{"compound": "tetragonal PbTiO3", "space_group": "P4mm", "system": "at 10 GPa", "method": "DFT (PBEsol)", "volume [Å³/atom]": 11.6, "expt.": "PbTiO3 (P4mm) at ambient pressure: volume 12.63 Å³/atom (diffraction)"}
{"compound": "AuGa2", "space_group": "Fm-3m", "system": "+3% biaxial strain in the (001) plane", "method": "r2SCAN meta-GGA", "remark": "doubtful", "energy relative to the unstrained cell [meV/atom]": 9.046}
{"compound": "K2PtCl6-type Rb2WCl6", "method": "DFT (PBEsol)", "density of states within about 0.2 eV of the Fermi level [states/eV per atom]": 1.181, "shear modulus (Hill average) [GPa]": 7.74, "Young's modulus (Hill average) [GPa]": 19.79, "elastic constant C11 [GPa]": 22.36, "elastic constant C12 [GPa]": 11.10, "elastic constant C44 [GPa]": 9.59}
{"compound": "γ-titanium aluminide", "space_group": "P4/mmm", "system": "at 4 gigapascals", "method": "DFT-LDA", "remark": "without LO-TO splitting", "highest zone-center phonon frequency [cm-1]": 335}